In experiments on unstrained TiO2 (I41/amd), the volume is 12.01 Å³/atom (diffraction). Calculations on anatase TiO2 (I41/amd) (+1.2% uniaxial strain along [001]) with PBEsol yield a cell volume per atom of 11.4 Å^3/atom.
As measured, MgH2 (P42/mnm) has a volume of 10.27 Å³/atom (diffraction). Calculations on α-PbO2-type MgH2 (Pbcn before structural optimization) with PET-OMAD-S (machine-learned potential) yield a cell volume per atom of 9.8 Å^3/atom.
With PBEsol, we obtain for CdHgTe2 (P-4m2) (+1% uniaxial strain along [100]) a cell volume per atom of 34.5 Å^3/atom.
With PBEsol, we obtain for HfTi3Si4 (Pm) (Pm order with 30% unlike pairs) a cell volume per atom of 15.1 Å^3/atom.
With PET-OMAD-S (machine-learned potential), we obtain for monoclinic Rb4Si2GeCS2 (No. 8) a cell volume per atom of 27.2 Å^3/atom.
With PBE, we obtain for tetragonal SnCO4 (No. 82) (-1.2% biaxial strain parallel to (001)) a cell volume per atom of 13.1 Å^3/atom.
Calculations on orthorhombic HfNb3O8 (No. 71) (under 12 GPa pressure) with r²SCAN yield a cell volume per atom of 11.5 Å^3/atom.
Calculations on tetragonal La2NiCdSb4 (No. 115) with r²SCAN yield a cell volume per atom of 26.2 Å^3/atom.
Calculations on CdZnMn4O8 (F222) with PBEsol yield a cell volume per atom of 11.2 Å^3/atom.
With rigid-ion Morse (force field), we obtain for hexagonal MgAl2SiO6 (No. 187) (under 3 GPa pressure) a cell volume per atom of 9.4 Å^3/atom.
Calculations on Na3Li2VO4 (Pmn21) with PBE+U yield a cell volume per atom of 12.4 Å^3/atom.
Calculations on trigonal RuCoNiSi6 (No. 156) (+1% biaxial strain parallel to (0001)) with MACE-MPA-0 (machine-learned potential) yield a cell volume per atom of 13.9 Å^3/atom.
With PBEsol, we obtain for trigonal Y2MnSe4 (No. 156) (under 1.5 GPa pressure) a cell volume per atom of 30.0 Å^3/atom.
Calculations on orthorhombic HfNb3N4 (No. 25) with PET-MAD-S 1.6 (machine-learned potential) yield a cell volume per atom of 10.9 Å^3/atom.
With PBEsol, we obtain for trigonal Pb3HfZrTiO9 (No. 156) (-1% biaxial strain parallel to (0001)) a cell volume per atom of 13.4 Å^3/atom.
With PBE, we obtain for orthorhombic Ce2Al2GeSi (No. 44) a cell volume per atom of 22.0 Å^3/atom.
In the lab, CsGeI3 (R3m) shows a volume of 42.79 Å³/atom (293 K, diffraction). Calculations on rhombohedral perovskite CsGeI3 with PBEsol+D3 (remark: doubtful: this method may have relaxed the cell to another structure than the given one) yield a cell volume per atom of 39.7 Å^3/atom.
Calculations on Mg3Zn2O5 (R-3m) with r²SCAN+rVV10 yield a cell volume per atom of 9.4 Å^3/atom.
As measured, VN (Fm-3m) has a volume of 8.82 Å³/atom (293 K, diffraction). Calculations on rock salt VN (No. 225) with r²SCAN yield a cell volume per atom of 8.7 Å^3/atom.
With PBE, we obtain for monoclinic Ir2PtNiSi4 (No. 6) (uniaxial strain ε = -1.2% along [100]) a cell volume per atom of 14.2 Å^3/atom.
Calculations on MgCdZn2Se4 (Pm) (-0.8% biaxial strain in the (001) plane) with PET-MAD-S 1.6+D3(BJ) (machine-learned potential) yield a cell volume per atom of 24.4 Å^3/atom.
Calculations on rhombohedral CdMnS2 (No. 160) with PBE (remark: not the ground state) yield a cell volume per atom of 24.1 Å^3/atom.
Calculations on orthorhombic Ba3ZrNbSnO9 (No. 38) with PBE yield a cell volume per atom of 14.7 Å^3/atom.
Calculations on Zn2SeTe (P3m1) with PET-OMAD-S (machine-learned potential) yield a cell volume per atom of 25.2 Å^3/atom.
Calculations on orthorhombic InGaNSb (No. 25) with PBEsol yield a cell volume per atom of 20.6 Å^3/atom.
With PBEsol, we obtain for rhombohedral W4Mo (No. 166) (+2% biaxial strain parallel to (0001)) a cell volume per atom of 16.0 Å^3/atom.
With revPBE, we obtain for orthorhombic LiMnNbO4 (No. 74) (remark: not the ground state; doubtful) a cell volume per atom of 12.6 Å^3/atom.
In experiments on unstrained Sb (R-3m), the volume is 30.14 Å³/atom (diffraction). With PBEsol, we obtain for rhombohedral Sb (No. 166) (uniaxial strain ε = -1% along [11-20]) a cell volume per atom of 29.5 Å^3/atom.
Calculations on HfTi5C3N3 (Cm) with PBEsol yield a cell volume per atom of 10.0 Å^3/atom.
Calculations on rhombohedral Y2Ni2BiSb (No. 160) (-1.5% biaxial strain parallel to (0001)) with PBEsol yield a cell volume per atom of 20.8 Å^3/atom.
Calculations on tetragonal Ti4CoSb2 (No. 140) with PBE yield a cell volume per atom of 18.5 Å^3/atom.
Calculations on tetragonal Na2TaNbO6 (No. 123) (uniaxial strain ε = -4.5% along [100]) with PET-OMat-S (machine-learned potential) yield a cell volume per atom of 12.3 Å^3/atom.